Computed values

The (001) surface plane of monoclinic GeSiO4 [P2_1/c, No. 14] (film 9.4 angstroms in thickness) was studied in RPBE, where its VBM depth below vacuum equals 6.99 eV.
orthorhombic LaSO [Cmce, No. 64] was studied in SevenNet-0 (machine-learned potential), where its atomic volume equals 19.6 A^3/atom. As measured, it has a volume of 19.43 Å³/atom (diffraction).
Within PBE, monoclinic Sn2GeSi [C2/m, No. 12] is found to have an atomic volume of 28.7 A^3/atom.
Cd4Zn2Te5S [P1] was studied in PBEsol, where its direction-averaged hole mass m_h (harmonic mean) equals 0.161 m_e, its Hill shear modulus equals 17.41 GPa, its Hill Young's modulus E_H equals 46.43 GPa, its maximum phonon frequency at Γ (simulation cell) equals 276.4 1/cm, its formation energy referenced to the C2 phases of Cd2ZnTe3 and Cd2ZnS3 equals 16.58 meV/atom and its isotropic Poisson ratio (VRH) equals 0.334.
orthorhombic SnSi2Ge3 [Imm2, No. 44] was studied in PBEsol, where its atomic volume equals 23.5 A^3/atom.
Within PBE, a neutral N interstitial in tetragonal HfTiN2 [P4/mmm, No. 123] (32-atom host supercell) is found to have an electronic density of states near the Fermi level (within about 0.4 eV) of 0.364 states/eV per atom.
Within PW91, the (11-20) surface plane of rhombohedral InGaS3 [R3c, No. 161] (film 6.4 angstroms in thickness) is found to have a VBM depth below vacuum of 6.15 eV.
Within HSE06, c-silicon is found to have a calculated bandgap energy of 1.16 eV. Measurements on it find a band gap of 1.17 eV (diamond).
A 2D form of Sn2SiGeSe6S2 was studied in HSE06@PBE, where its EA equals 5.47 eV.
The (11-20) surface plane of trigonal InGaNAs [P3m1, No. 156] (film 5.7 angstroms in thickness) was studied in PBE, where its calculated bandgap energy equals 0.42 eV.
The (11-20) surface of SnGe4STe4 [R3m] (6.3 Å film) was studied in PET-OMat-S (machine-learned potential), where its E_surf equals 0.35 J/m².
Within PBEsol, neutral interstitial H in tetragonal CaPbMo2O8 [I-4, No. 82] (24-atom cell, μ_i = μ_i(pure element)) is found to have a defect formation enthalpy ΔH_f of 0.98 eV.